{"formula": "Li₄CoTeO₆", "sg": "C2, No. 5", "xc": "r2SCAN", "net spin moment [μB/atom]": 0.2}
{"formula": "RuAg", "sg": "R-3m", "xc": "PBE", "crystal density [g/cm^3]": 11.04, "average distance from each atom to its closest neighbor [angstrom]": 2.752, "cell length a [angstrom]": 2.752, "unit cell dimension c [angstrom]": 14.38, "mean bond length between the Ru site and its 12 nearest neighbours [angstrom]": 2.813}
{"formula": "K₂MgZrO₄", "sg": "F-43m, No. 216", "xc": "HSE06@PBE", "computed min. direct gap [eV]": 3.406}
{"formula": "CoNi₃Si₈", "sg": "Pm-3m, No. 221", "case": "+0.8% biaxial strain in the (110) plane", "xc": "MS2", "remark": "doubtful", "DOS near EF (about ±0.4 eV) [states/eV per atom]": 0.158}
{"formula": "GaB₁₂C₂", "sg": "R-3m, No. 166", "xc": "PET-OMAD-S (machine-learned potential)", "V/N [Å³/atom]": 8}
{"formula": "MgCo₆Ge₆", "sg": "P6/mmm, No. 191", "case": "+0.5% biaxial strain in the (10-10) plane", "xc": "PBEsol", "unit cell dimension c [angstrom]": 7.662, "crystal density [g/cm^3]": 8.152, "average distance from each atom to its closest neighbor [angstrom]": 2.425, "minimum first-shell coordination distance d_min of Ge [angstrom]": 2.394, "distance from germanium to the furthest atom in its first coordination sphere [angstrom]": 2.597, "(10-10) out-of-plane strain [%]": -0.316, "experimental value": "unstrained MgCo6Ge6 (P6/mmm): a = 5.071, c = 7.745 Å (diffraction)"}
{"formula": "ordered Cd₀.₅Hg₀.₅Se", "sg": "R3m, No. 160", "xc": "PET-OMAD-S (machine-learned potential)", "formation energy from the elements [eV per atom]": -0.4}
{"formula": "ordered Ge₀.₂₅Si₀.₇₅", "sg": "P3m1, No. 156", "case": "+1.5% biaxial strain in the (0001) plane", "xc": "GFN1-xTB (tight binding)", "V/N [Å³/atom]": 23}
{"formula": "1T-SnSe2", "sg": "P-3m1", "case": "+2% uniaxial strain along [1-100]", "xc": "rev-vdW-DF2", "remark": "without LO-TO splitting", "highest phonon wavenumber at q = 0 (without LO–TO splitting) [1/cm]": 224}
{"formula": "NaCoO₂", "sg": "P-3m1, No. 164", "xc": "MACE-MPA-0 (machine-learned potential)", "energy relative to the R-3m phase [meV atom⁻¹]": 28.76}
{"formula": "ordered CdSe₀.₅Te₀.₅", "sg": "R3m, No. 160", "case": "+1.5% biaxial strain in the (0001) plane", "xc": "PBEsol", "min. optical phonon freq. at Γ (imag. as negative) [1/cm]": 30.94}
{"formula": "PtS₂", "sg": "P-3m1, No. 164", "case": "+0.8% uniaxial strain along [1-100]", "xc": "GFN1-xTB (tight binding)", "min. optical phonon freq. at Γ (imag. as negative) [1/cm]": 187.5}
{"formula": "TaWN2", "sg": "P3m1", "xc": "PBE", "DOS near EF (about ±0.2 eV) [states/eV per atom]": 0.776, "average electron speed at the Fermi level [10⁵ m/s]": 2.667}
{"formula": "CdZn₄S₄Se", "sg": "R3m, No. 160", "case": "+0.75% biaxial strain in the (0001) plane", "xc": "PBE", "computed min. direct gap [eV]": 1.446}
{"formula": "MnBO₃", "sg": "R-3, No. 148", "xc": "MACE-MPA-0 (machine-learned potential)", "min. optical phonon freq. at Γ (imag. as negative) [1/cm]": 180.2}
{"formula": "PtCoGeSi", "sg": "Pmc2₁, No. 26", "case": "-4.5% uniaxial strain along [100]", "xc": "PBE", "DOS near EF (about ±0.2 eV) [states/eV per atom]": 0.310, "E(ε) − E(0) [meV atom⁻¹]": 8.943, "uniaxial normal stress (compression negative) [GPa]": -4.025}
{"formula": "TlSbO₃", "sg": "R-3, No. 148", "xc": "PBEsol", "computed min. direct gap [eV]": 2.413}
{"formula": "InBN₂", "sg": "Pmm2, No. 25", "xc": "r2SCAN+rVV10", "remark": "doubtful", "hole effective mass (harmonic mean over directions) [m0]": 0.383}
{"formula": "SnSi₁₁", "sg": "Cm, No. 8", "xc": "PBEsol", "remark": "doubtful: it includes the strain energy of another functional's geometry", "formation energy from the elements [eV per atom]": 0.0}
{"formula": "GaHO₂", "case": "sheet", "xc": "PBE", "valence band maximum below the vacuum level [eV]": 5.9}
{"formula": "Sn₂Si₃CGe₄", "sg": "Imm2, No. 44", "case": "+2% biaxial strain in the (001) plane", "xc": "PBEsol", "DOS near EF (about ±0.2 eV) [states/eV per atom]": 0.112, "E(ε) − E(0) [meV atom⁻¹]": 6.419, "mean in-plane stress σ∥ (positive = tensile) [GPa]": 2.443}
{"formula": "AuC₆", "sg": "P6/mmm, No. 191", "case": "at 6 GPa", "xc": "GFN1-xTB (tight binding)", "remark": "doubtful: it relaxed to a cell whose proportions differ from the given one's by over 8%", "V/N [Å³/atom]": 12}
{"formula": "WNb", "sg": "Pm-3m, No. 221", "case": "at 8 GPa", "xc": "PET-MAD-S 1.6 (machine-learned potential)", "remark": "without LO-TO splitting", "highest phonon wavenumber at q = 0 (without LO–TO splitting) [1/cm]": 203}
{"formula": "K2LiSbCl6", "sg": "Fm-3m", "xc": "r2SCAN", "V/N [Å³/atom]": 27}